Calculated properties

| formula | space group | system | theory | remark | result | experiment |
|---|---|---|---|---|---|---|
| In2TiTe3 | P21/m | - | r2SCAN+rVV10 | - | crystal density 6.296 g cm⁻³; mean nearest-neighbour distance 2.912 angstrom; length of lattice vector a 7.940 angstrom; cell parameter along the b axis 4.075 angstrom; unit cell dimension c 10.80 angstrom; conventional unit cell angle β 94.64 deg | - |
| HfZrPtS3Se3 | Cm | - | r2SCAN+D3(BJ) | - | heat of formation -1.26 eV/atom | - |
| Y4P3Bi | Pm-3m | at 1 GPa | r2SCAN meta-GGA | - | R(589 nm) 36.23 %; RI at 589 nm 3.253; Im(ñ) at 589 nm 1.522; RI at 193 nm 1.687; Im(ñ) at 193 nm 2.057 | - |
| Zr2GaSe4 | P2/m | - | DFT (PBEsol) | - | heat of formation -1.12 eV/atom | - |
| Mg2Sn2P3Sb | C2 | - | MACE-MPA-0 (machine-learned potential) | - | volume per atom 27.3 Å³ per atom | - |
| Ba3GeO5 | P-43m | - | r2SCAN meta-GGA | - | volume per atom 19.2 Å³ per atom | - |
| MnMoP2 | P63/mmc | - | r2SCAN meta-GGA | - | volume per atom 13.8 Å³ per atom | - |
| Mo3B2 | P4/mbm | - | DFT-LDA | - | density of states N(E) averaged over approximately E_F ± 0.2 eV 0.503 states/eV per atom | - |
| HfTiNi4Si4 | Cmmm | - | DFT (PBEsol) | - | volume per atom 13.0 Å³ per atom | - |
| PbSrSTe | R3m | - | DFT (PBEsol) | - | elastic Debye temperature θ_D 212.2 K | - |
| antiperovskite Ba3SnO | Pm-3m | - | MACE-MPA-0 (machine-learned potential) | - | volume per atom 33.2 Å³ per atom | volume = 32.34 Å³/atom (diffraction) |
| potassium hexabromoosmate(IV) (K2OsBr6) | Fm-3m | uniaxial strain ε = +2% along [111] | r2SCAN meta-GGA | - | magnetic moment per atom 0.22 μB per atom | - |
| In2Al3PAs4 | Imm2 | - | TASK | - | computed band gap 2.28 eV | - |
| UCu2Sn2 | P4/nmm | - | HSE06 hybrid DFT | - | computed band gap 0.00 eV | - |
| KHSe | P21/m | - | PET-MAD-S 1.6 (machine-learned potential) | doubtful: it relaxed to a cell whose proportions differ from the given one's by over 8% | volume per atom 25.7 Å³ per atom | - |
| Pb | Im-3m | -0.5% uniaxial strain along [001] | DFT-LDA | - | volume per atom 29.0 Å³ per atom | unstrained Pb (Fm-3m): volume = 30.32 Å³/atom (diffraction) |
| In4NPSb2 | R3m | +1.5% biaxial strain in the (0001) plane | r2SCAN meta-GGA | - | length of lattice vector a 4.299 angstrom; unit cell dimension c 42.05 angstrom; crystal density 5.535 g cm⁻³; mean nearest-neighbour distance 2.518 angstrom; d_min(N–first shell) 2.158 angstrom; distance from nitrogen to the furthest atom in its first coordination sphere 2.158 angstrom | - |
| V4CdO10 | Amm2 | uniaxial strain ε = +1.5% along [001] | HSE06 hybrid DFT | - | magnetic moment per atom 0.13 μB per atom | - |
| VPt2Al4 | R-3m | - | r2SCAN meta-GGA | not the ground state | compression modulus 159 GPa | - |
| C2Cl3N | P21/c | at 1.5 GPa | DFT-LDA | - | average electron effective mass 1.25 mₑ | - |
| MoW6Al | R-3m | - | optB88-vdW | - | volume per atom 15.9 Å³ per atom | - |
| Ti3VS3Se5 | P3m1 | uniaxial strain ε = -1.5% along [1-100] | HSE06+D3(BJ) | - | computed band gap 0.00 eV | - |
| Bi2GeO5 | Cmc21 | under biaxial strain of -1% in the (100) plane | DFT (PBEsol) | - | direction-averaged hole mass m_h (harmonic mean) 1.491 mₑ; elastic strain energy 1.246 meV atom⁻¹; mean biaxial stress (tension positive) -1.131 GPa | - |
| MgRePd6 | I4mm | - | BEEF-vdW | doubtful: it includes the strain energy of another functional's geometry | heat of formation -0.12 eV/atom | - |
| Ru6CoCu | Pm-3 | - | DFT (PBEsol) | - | density of states N(E) averaged over approximately E_F ± 0.2 eV 1.282 states/eV per atom; spin polarisation in the vicinity of the Fermi level 6.73 %; max. atomic spin moment m_s 1.178 Bohr magnetons | - |
| Cs2NaP | P63/mmc | - | r2SCAN meta-GGA | - | average electron effective mass 0.20 mₑ | - |
| Rb3MnO4 | I-42m | at a pressure of 2 GPa | HSE06 hybrid DFT | - | magnetic moment per atom 0.25 μB per atom | - |
| Co2Ag2CuRh | C2/m | - | DFT (PBEsol) | - | heat of formation 0.30 eV/atom | - |
| TaTiCo2 | P21/m | - | MACE-MPA-0 (machine-learned potential) | - | heat of formation -0.29 eV/atom | - |
| TiSi4C5 | R3m | - | DFT (PBEsol) | - | lowest ω_opt(Γ) (< 0 if imaginary) 102.2 cm-1 | - |
| Au2AgSb | P4/mmm | - | r2SCAN meta-GGA | - | ⟨v_F⟩ 10.20 10⁵ m/s | - |
| ordered Na0.25Li0.75O | P-1 | P-1 configuration, 56% heteroatomic pairs | DFT-LDA | doubtful: it includes the strain energy of another functional's geometry | total energy with respect to the Cm-ordered phase -38.37 meV atom⁻¹ | - |